First-principles data

DFT (r2SCAN) run on CuSnCl6 [R-3] finished: lowest zone-centre optic mode frequency (negative when imaginary) = -510.6 cm⁻¹
BKS (force field) run on SiO2 [C2221] finished: average volume per atom = 14.8 Å^3/atom [expt.: volume = 15.08 Å³/atom (diffraction)]
hybrid DFT (HSE06) run on TiTa2W3 [P-3m1] finished: theoretical band gap Eg = 0.00 eV
DFT (LDA) run on Ca6S5Se [C2/m], -1% uniaxial strain along [100] finished: strain energy = 0.682 meV per atom, uniaxial stress (tension positive) = -0.984 GPa